DFT results

AlAs2Cs6Li5Se2Te2 (Pccm, no. 49) was studied in r²SCAN+rVV10, where its shear modulus equals 13 GPa and its Young's modulus equals 32 GPa.

H_i in C39Nb34Yb6 (I4/m, no. 87) was studied in r²SCAN, where its binding energy of one added H atom equals 1.45 eV, its volume that one added H atom takes up equals 0.6 Å³ and its change of the cell's net moment with one H atom added equals 0.00 μB.

In2LaPd5 (I4/mmm, no. 139) was studied in r²SCAN, where its net magnetic moment equals 0.0 μB per atom.

Within r²SCAN, zircon-type tantalum borate is found to have a formation energy of -2.9 eV per atom.

Al7Fe6 (R-3m, no. 166) was studied in r²SCAN, where its root-mean-square Fermi velocity equals 1.39 10⁵ m/s, its plasma frequency along a equals 1.00 eV, its plasma frequency along b equals 1.00 eV and its plasma frequency along c equals 0.93 eV.

Na2H3IO6 (R3) was studied in HSE, where its calculated band gap equals 4.7 eV.

O8PPb3V (R3m, no. 160) was studied in r²SCAN+rVV10, where its density equals 7.67 g/cm³, its energy above competing phases equals 17 meV/atom and its cohesive energy equals 5.19 eV/atom.

Na3Mo8N12 (C2/m) was studied in r²SCAN, where its formation energy equals -0.6 eV per atom.

Within r²SCAN+rVV10, lithium gallium selenide (P41212, no. 92) is found to have a hole mass in the lightest direction of 0.78 mₑ, a hole mass in the heaviest direction of 1.56 mₑ, a distance from the holes' edge to the other spin's of 0.00 eV and a holes' distance to the next band at their edge of 0.12 eV.

Within r²SCAN, the (1 1 0) surface of potassium orthovanadate (P213, no. 198) is found to have a surface energy of 0.3 J/m².

The (1 3 1) surface of C4OSc6 (C2/m, no. 12) was studied in r²SCAN, where its work function equals 3.5 eV.

The (0001) surface of Te11Zr10 (R3m, no. 160) was studied in r²SCAN, where its surface energy equals 0.1 J/m².

Mg2P2Se6 (C2/m, no. 12) was studied in HSE, where its calculated band gap equals 3.0 eV.

Sc23MoTeSe23S24 (P1) was studied in r²SCAN, where its density equals 4.11 g/cm³, its energy above competing phases equals 100 meV/atom and its cohesive energy equals 4.82 eV/atom.

Within r²SCAN+rVV10, AlGaS2 (R3m, no. 160) is found to have a net magnetic moment of 0.0 μB per atom.

Within r²SCAN, the (0 1 0) surface of Be8BiGe8P15 (P1, no. 1) (remark: may be polar) is found to have a surface energy of 1.0 J/m².

Within r²SCAN, S8Sc3Y4 (C2/m, no. 12) is found to have a net magnetic moment of 0.0 μB per atom.

MgNiPt2 (I4/mmm, no. 139) was studied in r²SCAN, where its volume equals 14 Å³ per atom.

Within HSE, PbSbF7 (P21/c) is found to have a calculated least direct gap of 5.61 eV.

Ba2Gd5Te7 (I4/mmm, no. 139) was studied in r²SCAN, where its net magnetic moment equals 0.0 μB per atom.

TbB3O6 (C2/c) was studied in r²SCAN, where its volume equals 10 Å³ per atom. Measurements on it find a volume of 9.72 Å³/atom (293 K, diffraction).

BGa8Ir4 (I41/acd, no. 142) was studied in r²SCAN, where its density equals 11.57 g/cm³, its energy above competing phases equals -39 meV/atom, its cohesive energy equals 4.92 eV/atom and its states at Fermi level equals 0.29 per eV per atom.

Within r²SCAN+U, NiVO4 (P-1) is found to have a shear modulus of 93 GPa and a Young's modulus of 232 GPa.

Within r²SCAN, HfSn2 (Fddd) is found to have a shear modulus of 33 GPa and a Young's modulus of 84 GPa.

RuZn (R-3m) was studied in r²SCAN, where its formation energy equals 0.0 eV per atom.

NiPd2Sr5Zn2 (Pnma, no. 62) was studied in r²SCAN, where its net magnetic moment equals 0.0 μB per atom.

FeO16Sn3Ti4 (Cmmm, no. 65) was studied in r²SCAN+U, where its shear modulus equals 100 GPa and its Young's modulus equals 258 GPa.

Within r²SCAN+rVV10, As16Bi31S31TcTe (Pm, no. 6) is found to have a calculated band gap of 0.3 eV.

Within a fit to the RPA's screening (on r²SCAN's bands), AlBeCuHgTe4 (I-4, no. 82) is found to have an inverse range of the screening of 1.18 Å⁻¹.

Within r²SCAN, LuRh (Pm-3m, no. 221) is found to have a spin polarisation of the current, negative for the minority spin of 0.00 %, a lowest plasma frequency of any direction of 4.98 eV, a highest plasma frequency of any direction of 4.98 eV, a resistivity times mean free path of 15.0 10⁻¹⁶ Ω m², a resistivity times mean free path, along the best axis of 15.0 10⁻¹⁶ Ω m² and a resistivity times mean free path, along the worst axis of 15.0 10⁻¹⁶ Ω m².

Within the study of adsorption in HSE06 (starting from r²SCAN's structures), the (0 0 1) surface of Mo2O7Sr (P-1, no. 2) is found to have an adsorption energy of H2O by HSE06 of -0.85 eV, an adsorption energy of NH3 by HSE06 of -1.18 eV and an adsorption energy of H2O less that of NH3 by HSE06 of 0.34 eV.

Ca3Cd8 (Immm, no. 71) was studied in r²SCAN, where its bulk modulus equals 42 GPa.